DFT results

cesium copper niobium selenide (Cs2CuNbSe4) (Fddd, no. 70); PBEsol; calculated minimum direct energy gap 2.036 eV
tin tungsten telluride (SnWTe4) (P-6m2, no. 187); PBEsol; DOS near E_F (about ±0.2 eV) 0.381 states/eV per atom
ordered AlP0.6Sb0.4 (R3m, no. 160); PET-MAD-S 1.6 (machine-learned potential); C44 32.59 GPa
rocksalt PbS; SCAN; average volume per atom 26 A^3/atom; vs measured: volume = 25.91 Å³/atom (150 K, diffraction)
Zr-Cu compound ZrCu (P4/nmm, no. 129); EAM (force field); average volume per atom 16 A^3/atom
CaIn2Si2 (P4mm), -1% biaxial strain in the (001) plane; PBEsol; E_strain 2.050 meV per atom; average in-plane stress (σ_xx + σ_yy)/2 (tensile > 0) -1.078 GPa
Pt-Pd-Au compound PtPdAu2 (P2/m, no. 10); revPBE (remark: doubtful); DOS near E_F (about ±0.4 eV) 0.630 states/eV per atom
titanium zirconium tantalum silicide (TiZr2TaSi4) (Pmmm, no. 47); PBEsol; DOS near E_F (about ±0.2 eV) 0.500 states/eV per atom
ordered Hf0.25Zr0.75Se2 (P-3m1, no. 164); PET-OMat-S+D3(BJ) (machine-learned potential) (remark: without LO-TO splitting); highest phonon wavenumber at q = 0 (without LO–TO splitting) 255 1/cm
vacancy-ordered double perovskite Cs2PbCl6 (Fm-3m, no. 225); MACE-MPA-0 (machine-learned potential); speed of sound (longitudinal, polycrystalline) 2.116 km/s; isotropic aggregate V_S 1.216 km/s; Debye temperature (elastic) 121.3 K
Ca-Cu-Zn compound CaCu3Zn2 (Cmmm, no. 65); PBE; cell length a 5.254 Å; b-axis length 8.910 Å; c 4.130 Å; density ρ 6.210 g/cm³; mean nearest-neighbor separation 2.618 Å; minimum first-shell coordination distance d_min of Cu 2.523 Å
indium aluminum nitride (In5AlN6) (P3m1, no. 156), +1.5% equibiaxial strain in (0001); PBE; calculated band gap E_g 0.0 eV
BiSbS2I2 (Pmn21); PBE+D3(BJ); modulus of rigidity (Hill average) 12.57 GPa; polycrystalline Young's modulus (Hill) 31.72 GPa; Poisson's ratio ν_H in the Hill approximation 0.261
In3BP4 (P-43m), at 1 GPa; PBEsol (remark: doubtful); directionally averaged hole effective mass (harmonic mean) 0.468 m₀
CdZnSeTe (R3m, no. 160), -3.6% biaxial (10-10) strain at constant perpendicular cell length; Stillinger-Weber (force field); E_strain 32.49 meV per atom; average in-plane stress (σ_xx + σ_yy)/2 (tensile > 0) -5.619 GPa
AgHTa2O6 (R3); SevenNet-l3i5 (machine-learned potential) (remark: without LO-TO splitting); highest phonon wavenumber at q = 0 (without LO–TO splitting) 1157 1/cm
Ru-Cu compound RuCu (P-6m2, no. 187); r2SCAN; DOS near E_F (about ±0.2 eV) 1.193 states/eV per atom; average Fermi velocity 3.771 10⁵ m/s
gamma′-Ni4N, -1% equibiaxial strain in (110); LDA; DOS near E_F (about ±0.2 eV) 1.533 states/eV per atom; spin polarisation near the Fermi level -31.02 %; highest spin moment of any atom 0.549 Bohr magnetons; E_strain 1.948 meV per atom; average in-plane stress (σ_xx + σ_yy)/2 (tensile > 0) -3.092 GPa
half-Heusler LiMgP (F-43m), +1% uniaxial strain along [110], other dimensions held; GW (G0W0@PBE); calculated minimum direct energy gap 3.386 eV
Au-Ag-In compound Au3AgIn (P3m1, no. 156), +1% equibiaxial strain in (0001); PBE; DOS near E_F (about ±0.2 eV) 0.314 states/eV per atom
rutile HfO2, +3.6% equibiaxial strain in (001); MACE-MPA-0 (machine-learned potential); E_strain 33.57 meV per atom; average in-plane stress (σ_xx + σ_yy)/2 (tensile > 0) 11.18 GPa
CuAl7 (C2/m), -3.6% biaxial strain in the (001) plane, other dimensions held; PBEsol; DOS near E_F (about ±0.2 eV) 0.354 states/eV per atom; E_strain 29.33 meV per atom; average in-plane stress (σ_xx + σ_yy)/2 (tensile > 0) -9.259 GPa
rutile WO2; WC (remark: doubtful: it includes the strain energy of another functional's geometry); formation energy from the elements -2.1 eV per atom; vs measured: WO2 (P21/c): formation enthalpy = -590 kJ/mol (298 K)
NdS (Fm-3m), -1.2% uniaxial strain along [001]; PBE; average volume per atom 24 A^3/atom; vs measured: unstrained NdS (Fm-3m): volume = 23.33 Å³/atom (diffraction)